DFT results

Ti2NbIn (P4/mmm); SOGGA11; lowest zone-centre optic mode frequency (negative when imaginary) 120.5 1/cm
In2Al2SbAs3 (P-4m2); LAK; formation enthalpy -0.42 eV per atom
Cs2SeI4 (I4/mmm), biaxially strained by -2.4% in the (001) plane; HSE06; lowest zone-centre optic mode frequency (negative when imaginary) 17.15 1/cm
CSi7 (P-4m2); MGGAC; computed band gap Eg 0.26 eV
LiSrCuF6 (P312), uniaxial strain ε = +0.75% along [1-100]; SevenNet-0 (machine-learned potential); lowest zone-centre optic mode frequency (negative when imaginary) 82.51 1/cm
Sn2GeSi (Fmm2); PBEsol (remark: without LO-TO splitting); ω_max(Γ) 351 1/cm
ZrNbCSn (P-3m1); r2SCAN; density ρ 7.700 g/cm3; nearest-neighbor distance averaged over all atoms 2.440 angstrom; unit-cell parameter a 3.332 angstrom; c-axis lattice parameter 14.12 angstrom; average distance from the Sn site to its 6 nearest neighbors 3.036 angstrom
TiIr4Al5 (P4/mmm); r2SCAN+rVV10 (remark: doubtful: it includes the strain energy of another functional's geometry); formation enthalpy -0.93 eV per atom
AuGa2AlAs4 (I-42m); PET-OMAD-S (machine-learned potential); bulk modulus B 68 GPa
ScTiN (P3m1); HSE06; V/N 14.0 Å^3/atom
NaAlSe2 (C2/c), biaxially strained by -1.6% in the (001) plane; r2SCAN-L; V/N 24.0 Å^3/atom
VRhSb (F-43m), P = 7.5 GPa; r2SCAN; lowest zone-centre optic mode frequency (negative when imaginary) 217.6 1/cm
Al5N2AsSb2 (R3m); r2SCAN; V/N 18.6 Å^3/atom
ZnTlAlSe3Te (P1); HSE06; unit-cell parameter a 5.716 angstrom; unit-cell edge length b 5.743 angstrom; c-axis lattice parameter 7.113 angstrom; density ρ 5.596 g/cm3; nearest-neighbor distance averaged over all atoms 2.492 angstrom; mean interatomic distance between selenium and its 3 nearest neighbouring atoms 2.532 angstrom
SrAg5 (F-43m), P = 1.5 GPa; HSE06; V/N 21.0 Å^3/atom; vs observed: SrAg5 (P6/mmm) at ambient pressure: volume 21.47 Å³/atom (diffraction)
Ba2CuN2 (I4/mmm); r2SCAN; V/N 21.4 Å^3/atom